Q: What does isotropic Eliashberg theory in r²SCAN give for Nd3Lu in Pm-3m?
A: The isotropic Eliashberg T_c (r2SCAN) is 4.0 K.

Q: What does derived from AMSET without the carriers' screening of phonons (r²SCAN's bands fitted to HSE06's, with spin-orbit coupling), and from the phonons' Boltzmann equation (r²SCAN+rVV10) give for CuAlTe2 in I-42d?
A: The peak p-type ZT at 600 K with the lattice thermal conductivity scaled from 300 K is 0.251.

Task: estimate the PBEsol result for the (11-23) surface of Zr3O in R-3c.
Answer: work function Φ 3.72 eV

Task: estimate the r²SCAN result for ScTa2Al4 in I4/mmm.
Answer: K_0 132 GPa

Q: What does r²SCAN give for the Sc5O (100) surface in C2/c?
A: The surface energy γ is 1.24 J/m².

Task: estimate the r²SCAN's bands fitted to HSE06's (with spin-orbit coupling) result for CuPt-ordered Ga2AsP in R3m.
Answer: input bandgap (HSE06+SOC) 1.86 eV

Q: What does r²SCAN give for Sc4ZrN4 in I4/m?
A: The electrical resistivity of a square nanowire 8 nm wide at 300 K (r2SCAN, with any SOC correction) is 47.7 μΩ-cm, the electron Drude lifetime τ_D at T = 300 K from r2SCAN, with spin–orbit correction if any is 16.3 fs, the Ziman resistivity ρ_e-ph at T = 77 K (r²SCAN plus SOC correction, if any) is 1.32 μΩ-cm, the r²SCAN intraband plasma frequency with spin-orbit coupling correction, if any is 3.33 eV, the phonon-limited TCR at 300 K is 0.485 % per K and the resistivity anisotropy ρ_max/ρ_min (r2SCAN, with any spin-orbit correction) is 1.65.

Task: estimate the r²SCAN result for ordered In1.5Al0.5O3 in R-3.
Answer: density 6.56 g/cm3, energy relative to competing phases 25 meV per atom and cohesive energy of the solid 4.97 eV per atom

Q: What does r²SCAN give for CeRuC2 in Cmcm?
A: The density is 8.24 g/cm3, the energy relative to competing phases is -42 meV per atom, the cohesive energy of the solid is 6.68 eV per atom and the electronic DOS g(E_F) is 0.49 per eV per atom.

In the lab, Ga2O3 (C2/m) shows a volume of 10.44 Å³/atom (273 K, diffraction).
Task: estimate the r²SCAN+rVV10 result for monoclinic gallium oxide.
Answer: cell volume per atom 10.4 Å^3/atom

Task: estimate the PBE0, of the electrons alone, at long wavelengths result for Ca3Zr2O7 in Cmcm.
Answer: Δn 0.025 and optical index n 1.935

Task: estimate the r²SCAN, from the optical spectrum result for Zr3CdO in Pm-3m.
Answer: intraband plasma energy ħω_p 3.26 eV

Q: What does a fit to the RPA's screening (on r²SCAN's bands) give for chalcopyrite zinc germanium phosphide in I-42d?
A: The screening parameter μ is 1.25 Å⁻¹.

Q: What does r²SCAN+rVV10 give for the Ge2Te3 (11-26) surface in R-3m?
A: The surface energy γ is 0.39 J/m².

Q: What does optB86b-vdW give for TeI3Cl in Pmn21?
A: The heat of formation is -0.23 eV per atom.

Task: estimate the r²SCAN result for the A15 V3Sb (310) surface.
Answer: work function Φ 4.02 eV